Calculated properties

With DFT-PBEsol, we obtain for SnGe2 (P-3m1) a theoretical E_gap of 0.0 eV.
With DFT-PBE, we obtain for a 2D sheet of GeSe (germanium selenide) (uniaxial ε = +6% along the shortest lattice translation) (remark: doubtful: the k-points may have missed a band edge, or a crossing of bands) a theoretical E_gap of 0.6 eV.
With DFT (r2SCAN), we obtain for CoPtPdZn (Pmm2) a theoretical E_gap of 0.0 eV.
Calculations on a 2D sheet of Pb3GeSe4 with HSE06@PBE yield a theoretical E_gap of 1.5 eV.
Calculations on KYCo2O6 (P4/mmm) with vdW-DF yield a theoretical E_gap of 0.0 eV.
Calculations on MoOS (Cmmm) (lattice parameters set to TiOS values) with DFT-PBEsol yield a theoretical E_gap of 0.0 eV.
Calculations on AlIn2Ga3As6 (P31m) (+4.5% shear strain between [11-20] and [0001]) with hybrid DFT (HSE06) (remark: doubtful: the step to a band edge, which was taken from another method's bands, may not hold here) yield a theoretical E_gap of 0.8 eV.
Calculations on GaB2Sb3 (Cc) with HSE06@PBE yield a theoretical E_gap of 0.9 eV.
With DFT-PBEsol, we obtain for ordered SnS0.75Se0.25 (Cmmm) a theoretical E_gap of 0.0 eV. In the lab, SnS0.75Se0.25 (alloy, orthorhombic, Pnma) shows a smallest direct gap of 1.2 eV (film, UV-Vis transmission).
Calculations on alpha-aluminium fluoride (R-3c) (under 2 GPa pressure) with WC yield a theoretical E_gap of 7.7 eV. Measurements on AlF3 (R-3c) at ambient pressure find a band gap of 11.0 eV (approximate value).
Calculations on YIn2N3 (P-3m1) with DFT-PBE yield a theoretical E_gap of 0.7 eV.
With DFT (LDA), we obtain for Sn3S2Se4 (R3) (under 2 GPa pressure) a theoretical E_gap of 0.2 eV.
With DFT (LDA), we obtain for Zr3Cu2Zn (Fd-3m) a theoretical E_gap of 0.0 eV.
Calculations on a sheet of PdTe2 (+2% biaxial strain in its plane) with HSE06@PBE yield a theoretical E_gap of 1.7 eV.
With hybrid DFT (HSE06), we obtain for tetragonal BaTiO3 (P4mm) (+0.8% uniaxial strain along [001]) a theoretical E_gap of 3.2 eV. Experimentally, unstrained BaTiO3 (P4mm) has a band gap of 3.3 eV.
Calculations on LiNbO3-type lithium tantalate with HSE06@PBE yield a theoretical E_gap of 5.6 eV. In the lab, LiTaO3 (R3c) shows a band gap of 4.7 eV.
With DFT-PBE, we obtain for WO3 (tungsten(VI) oxide) (P-421m) (+2.4% biaxial strain parallel to (001), zero out-of-plane strain) a theoretical E_gap of 1.7 eV. Measurements on unstrained WO3 (P21/c) find a band gap of 2.6 eV (bulk).
With PBE0@PBE, we obtain for PbCdGeTe4 (I-4) a theoretical E_gap of 1.3 eV.
Calculations on alumotantite (aluminum tantalate) (+1.6% biaxial strain parallel to (010), zero out-of-plane strain) with hybrid DFT (HSE06) yield a theoretical E_gap of 4.9 eV.
Calculations on NbMoC (P4/nmm) with DFT (LDA) yield a theoretical E_gap of 0.0 eV.
Calculations on GeSiN2O (Cm) (-2.25% biaxial strain in the (001) plane, other dimensions held) with HSE06@PBE yield a theoretical E_gap of 5.3 eV.
With HSEsol, we obtain for CdZnGeO4 (Pmma) (lattice parameters set to CdZnSnO4 values) a theoretical E_gap of 1.6 eV.
Calculations on CoSi (cobalt monosilicide) (F-43m) with rSCAN yield a theoretical E_gap of 0.0 eV.
With hybrid DFT (HSE06), we obtain for SnGeO2 (Cmc21) a theoretical E_gap of 2.2 eV.